PBEsol run on MoSi2-type Au2Al finished: a-axis lattice constant = 3.323 Å, c-axis length = 8.764 Å, density = 14.44 g/cm³, nearest-neighbor distance averaged over all atoms = 2.722 Å, shortest interatomic distance d_min = 2.722 Å
PBE run on Ni2GeSi [Pmn21], (100) surface, 10.2 Å film finished: D(E) averaged from about 0.2 eV below to about 0.2 eV above E_F = 0.400 states/eV per atom
rev-vdW-DF2 run on chalcopyrite copper gallium diselenide (remark: doubtful: it includes the strain energy of another functional's geometry) finished: ΔH_f = -0.46 eV per atom [lab value: formation enthalpy = -316.6 kJ/mol]
PET-OMat-S (machine-learned potential) run on Cd [I4/mmm], (101) surface, 13.9 Å film finished: surface energy σ = 0.47 J m⁻² [lab value: Cd (phase not stated): mean surface energy = 0.67 J/m² (573 K)]
r²SCAN run on Nb2Mo3 intermetallic, slab model of the (100) surface, approx. thickness: 13 Å, orientation: {211} (parent cubic basis), substitution: Re for outermost Mo finished: D(E) averaged from about 0.2 eV below to about 0.2 eV above E_F = 0.673 states/eV per atom
PBE run on ordered Ba0.5Sr0.5AlAs [Pm], V_Al[0] defect (site 1 of 2), 24-atom cell, μ_i = μ_i(pure element) (remark: doubtful: it includes the strain energy of another functional's geometry) finished: E_f = -0.41 eV
PBE run on TiNbMo2 intermetallic [Imm2] (remark: without LO-TO splitting) finished: highest-frequency Γ mode without LO–TO splitting = 256 1/cm
HSE06 run on magnesium silicon arsenide, slab model of the (11-20) surface, thickness t ≈ 10 Å (ordered-cell indices), P substitution at the outermost As sites finished: conduction band minimum below the vacuum level = 4.11 eV
PBE run on cadmium zinc sulfide (CdZn2S3) [R3], V_Cd[0] defect (site 2 of 2), 24-atom supercell finished: average outward displacement of the defect's nearest neighbors = -0.121 Å, maximum host-atom displacement Δr_max = 0.134 Å
LAK run on 4H-germanium (0001), 20.0-Å-thick slab passivated with hydrogen finished: calculated band gap = 0.56 eV
PBE run on GeSnI4, Ag substituting for Sn in a sheet, 16.7% Ag finished: workfunction = 5.81 eV
LAK run on half-Heusler yttrium platinum antimonide (110), 6.9 Å thick layer (remark: doubtful: it includes the strain energy of another functional's geometry) finished: surface energy σ = 1.07 J m⁻²
PBEsol run on Cd2AsI [R3m], (11-20) surface, 9.0 Å film finished: calculated lowest direct band-gap energy E_dir = 1.190 eV
PBEsol run on FeB-type YPt finished: D(E) averaged from about 0.2 eV below to about 0.2 eV above E_F = 0.578 states/eV per atom
MACE-MPA-0 (machine-learned potential) run on lithium zirconium lead oxide (Li4ZrPbO6) [C2] finished: mean atomic volume = 10.9 Å³/atom
rigid-ion Morse (force field) run on BaSr2Sn3O9 [P-3m1] finished: C44 = 92.20 GPa, frequency of the highest optical mode at Γ in the computed cell = 828.9 1/cm, Poisson's ratio (Hill) = 0.251, longitudinal sound speed in the polycrystalline material = 6.490 km s⁻¹, S-wave velocity of the polycrystalline material = 3.740 km s⁻¹, Debye temperature from elastic constants = 517.2 K
PBE+D3(BJ) run on WSSe [P-3m1], 2D sheet, 2-layer-thick film finished: energy of cleavage = 0.62 J m⁻²
HSE03 run on bismuth sulfide [R-3m] finished: calculated band gap = 0.94 eV [lab value: Bi2S3 (orthorhombic, Pnma): band gap = 1.3 eV]
PBE run on Ti2CN [P-3m1], (10-10) surface, 10.4 Å film finished: workfunction = 3.00 eV
r²SCAN run on Ca3PI3 [Pm-3m], neutral I-on-P antisite, 28-atom cell, from the pure elements (remark: doubtful: it includes the strain energy of another functional's geometry) finished: E_f = 0.21 eV
r2SCAN+rVV10 run on magnesium cadmium zinc oxide (MgCdZnO3) [Imm2], Cu_Cd defect, on 1 of 5 sublattice sites (remark: doubtful: it includes the strain energy of another functional's geometry) finished: ΔE_sub = 1.45 eV
PBEsol run on tetragonal strontium nickel tungstate, Nb_W defect, on 1 of 4 sublattice sites finished: calculated ε(lowest unoccupied) − ε(highest occupied) = 0.000 eV
PBEsol run on MnFeAuAl intermetallic [F-43m], Cu_Au defect, on 1 of 8 sublattice sites finished: D(E) averaged from about 0.4 eV below to about 0.4 eV above E_F = 0.610 states/eV per atom, spin polarization around the Fermi energy = 17.35 %, total spin magnetic moment of the cell = 38.32 μB, maximum site-projected spin moment = 3.057 μB
PBE+D4 run on Bi2Te2Se [R-3m], 2D sheet, 2-layer-thick film finished: VBM depth below vacuum = 5.06 eV
RPBE run on ordered Mg0.25Hg0.75Te [P-43m] finished: mean atomic volume = 36.7 Å³/atom
PBE run on Si3Ge2Sn [P3m1] finished: a-axis lattice constant = 4.063 Å, c-axis length = 10.02 Å, density = 4.034 g/cm³, nearest-neighbor distance averaged over all atoms = 2.456 Å, minimum interatomic distance excluding H atoms = 2.411 Å
PW91 run on In3Ga3As4Sb2 [P1], neutral In-on-Ga antisite (next to 3 As and 1 Sb), 24-atom cell, from the pure elements (remark: doubtful: it includes the strain energy of another functional's geometry) finished: E_f = 0.32 eV
PBE+D3(BJ) run on tantalum diselenide [C2/m], 2D sheet, 2-layer-thick film finished: energy of cleavage = 0.65 J m⁻²
PBEsol run on YTeF (100) [P4/nmm], 12.2 Å thick layer finished: surface energy σ = 0.67 J m⁻²
PBE run on Sc4In3N7 [C2/m], neutral In vacancy (site 2 of 2), 42-atom cell finished: average outward displacement of the defect's nearest neighbors = 0.171 Å, maximum host-atom displacement Δr_max = 0.175 Å
PBE run on 2H-gallium phosphide (10-10), 6.6 Å thick layer finished: conduction band minimum below the vacuum level = 3.81 eV [lab value: GaP (zincblende, F-43m): electron affinity = 3.65 eV (300 K)]
PBE run on Si2TeS3 [C2] finished: electron effective mass m* = 0.53 mₑ